When Al2PAs (R3m) (+1.5% biaxial strain in the (11-20) plane) is calculated with HSE06@PBE, the calculated band gap is 1.93 eV.

We ran GLLB-SC on ordered Hg0.5Zn0.5S (Cm) and found that its calculated band gap is 1.35 eV.

We ran GGA-PBE on Pb4Sn3S5Se2 (R3m) ((0001)-plane biaxial strain: -1%) and found that its calculated band gap is 0.00 eV.

We ran HSE06@PBE on GeBiSb3Te7 (P3m1) (remark: doubtful: the step to a band edge, which was taken from another method's bands, may not hold here) and found that its calculated band gap is 0.40 eV.

When ordered In0.625Ga0.375Se (P3m1) (shear strain of +3.6% between the [0001] and [1-100] directions) is calculated with HSE06@PBE, the calculated band gap is 1.00 eV.

When AlInNSb (Pmm2) is calculated with r²SCAN, the calculated band gap is 0.00 eV.

When HfGe (F-43m) (using the PbGe cell parameters) is calculated with HSE, the calculated band gap is 0.99 eV. Experiment gives unstrained HfGe (Pnma) a band gap of 0 eV (metallic, no gap).

When AlPO4 (P6_3mc) ((0001)-plane biaxial strain: +1.2%) is calculated with HSE06@PBE, the calculated band gap is 7.03 eV. In experiments on unstrained AlPO4 (phase not stated), the optical gap is 8.1 eV.